First-principles data

Ag₄NaSb₂ (space group R3̄m, no. 166) / rev-vdW-DF2 / formation enthalpy -0.04 eV per atom
CHfNTi (space group P4/mmm, no. 123) / LAK / formation enthalpy -1.46 eV per atom
PbSiO3 (space group Cmcm) / MACE-MPA-0+D3(BJ) (machine-learned potential) / formation enthalpy -2.02 eV per atom [expt.: PbSiO3 (alamosite, P2/c): formation enthalpy -273.83 kcal/mol]
In2GaSb3 (space group Imm2) / DFT-PBEsol / formation enthalpy -0.09 eV per atom
BaGeO₉Si₃ (space group P6̄c2, no. 188) / DFT-PBE / formation enthalpy -2.64 eV per atom
CaSi6 (space group Cmcm) / DFT (LDA) / formation enthalpy -0.12 eV per atom
Li2ScTaIr4 (space group R-3m) / DFT-PBEsol (remark: doubtful: it includes the strain energy of another functional's geometry) / formation enthalpy -0.47 eV per atom
HfTiNbN3 (space group P-3m1), P-3m1 order with 33% unlike pairs / MS2 (remark: doubtful: it includes the strain energy of another functional's geometry) / formation enthalpy -1.59 eV per atom
NbZrN2 (space group P-6m2) / LAK / formation enthalpy -1.42 eV per atom
AlInP₂ (space group P4̄m2, no. 115) / WC (remark: doubtful: it includes the strain energy of another functional's geometry) / formation enthalpy -0.40 eV per atom
Ba₂O₆PbZr (space group P4/mmm, no. 123) / vdW-DF-C09 / formation enthalpy -2.81 eV per atom
N₅Ti₄Zr (space group Immm, no. 71) / PET-MAD-S 1.6 (machine-learned potential) / formation enthalpy -1.95 eV per atom
Al₇Zr₁₀ (space group P3̄1m, no. 162) / PET-OMat-S (machine-learned potential) / formation enthalpy -0.37 eV per atom
sodium yttrium tetrafluoride (space group R3̄m, no. 166) / DFT-PBE / formation enthalpy -3.66 eV per atom [expt.: NaYF4 (alloy, P-6): formation enthalpy -3.992 eV/atom (298 K, oxide melt solution calorimetry)]
GaInO₈Sc₂Si (space group Cm, no. 8) / DFT-PBEsol / formation enthalpy -2.55 eV per atom
K2AgI3 (space group P-3m1) / DFT-PBEsol / formation enthalpy -1.14 eV per atom
B₄NbTi₃ (space group Pm, no. 6) / DFT-PBE / formation enthalpy -0.83 eV per atom
Cu₃Ni₃Sn₂ (space group R3m, no. 160) / MACE-MPA-0 (machine-learned potential) / formation enthalpy -0.04 eV per atom
HfO₆Sr₂Zr (space group I4/m, no. 87) / SevenNet-l3i5 (machine-learned potential) / formation enthalpy -3.31 eV per atom
CuPt-ordered AsIn₂Sb (space group R3m, no. 160) / DFT-PBEsol / formation enthalpy -0.11 eV per atom
CuInO (space group Pma2, no. 28) / optB88-vdW (remark: doubtful: it relaxed to a cell whose proportions differ from the given one's by over 8%) / formation enthalpy -0.60 eV per atom
KLaO₆Zr₂ (space group P4/mmm, no. 123) / DFT-r2SCAN (remark: doubtful) / formation enthalpy -3.48 eV per atom
C₂Lu₆PbZn (space group P4/mmm, no. 123) / PET-MAD-S 1.6 (machine-learned potential) / formation enthalpy -0.60 eV per atom
Sr2YInSe5 (space group Cmc21) / MACE-MPA-0 (machine-learned potential) / formation enthalpy -1.60 eV per atom
AlAs₃In₂ (space group I4̄m2, no. 119) / PBE+D3(BJ) / formation enthalpy -0.25 eV per atom
O₁₂SeW₃ (space group P4, no. 75) / DFT-PBEsol / formation enthalpy -1.69 eV per atom
Ag₂Au₂SeTe (space group Amm2, no. 38) / PW91 (remark: doubtful: it relaxed to a cell whose proportions differ from the given one's by over 8%) / formation enthalpy 0.11 eV per atom
HfO2 (space group Pca21) / PW91 (remark: doubtful: it includes the strain energy of another functional's geometry) / formation enthalpy -3.48 eV per atom [expt.: HfO2 (phase not stated): formation enthalpy -271.1 kcal/mol, or -3.919 eV/atom (298 K)]
Au3Ag3Sb2 (space group P-6m2) / PBE+D3 (remark: doubtful: it includes the strain energy of another functional's geometry) / formation enthalpy 0.08 eV per atom
Ga₈N₅P₃ (space group P3m1, no. 156) / PBE+D3(BJ) / formation enthalpy 0.08 eV per atom
BiS₆Sb₃ (space group R3m, no. 160) / SevenNet-l3i5+D3(BJ) (machine-learned potential) / formation enthalpy -0.38 eV per atom
Se₄TaW (space group P3̄m1, no. 164) / DFT-r2SCAN (remark: doubtful: it includes the strain energy of another functional's geometry) / formation enthalpy -0.73 eV per atom